[BEEF-vdW] MoBr3 (space group Pmmn): spin moment at the Mo site = 1.78 μ_B
[r2SCAN0] NiYSi3 (space group Cmmm): heat of formation = -0.71 eV/atom
[HSEsol] SrMg3SiN4 (space group I41/a): V/N = 12.2 Å³ per atom [experimental value: volume 12.40 Å³/atom (293 K, diffraction)]
[HSE06] IrSe2 (space group Pnma): a-axis lattice constant = 20.941 Å, length of lattice vector b = 3.753 Å, lattice parameter c = 5.947 Å [experimental value: a = 20.94, b = 3.74, c = 5.93 Å (diffraction, on the paper's own axes)]
[r²SCAN] rhombohedral TaAgO3 (space group R3c): crystal cohesive energy = 6.07 eV/atom
[rev-vdW-DF2] Yb2Ti2O7 (space group Fd-3m): a-axis lattice constant = 10.059 Å [experimental value: a = 10.02 Å (cubic pyrochlore, 250 K, neutron powder diffraction)]
[PET-OMATPES (a learned potential that was trained on r2SCAN), at its own relaxed structure and not DFT's] FeTi (space group Pm-3m): heat of formation = -0.24 eV/atom [experimental value: formation enthalpy -45 kJ/mol (at 298 K, by solution calorimetry)]
[PET-OMat (a learned potential that was trained on PBE), at its own relaxed structure and not DFT's] AlB2-type TiB2 (space group P6/mmm): V/N = 8.6 Å³ per atom [experimental value: volume 8.59 Å³/atom (diffraction)]
[revTPSS] Cr23C6 (space group Fm-3m): magnetization M = 0.00 μ_B/atom
[optB88-vdW] MnP-type IrSi (space group Pnma): a-axis lattice constant = 5.549 Å, length of lattice vector b = 3.405 Å, lattice parameter c = 6.207 Å [experimental value: a = 5.546 Å (powder, on the paper's own axes)]
[r2SCAN, corrected for spin-orbit coupling] Heusler SnZrNi2: heat of formation = -0.49 eV/atom
[LAK] alpha-Sr3P2O8 (space group R-3m): heat of formation = -3.17 eV/atom [experimental value: formation enthalpy -980 kcal/mol (298 K)]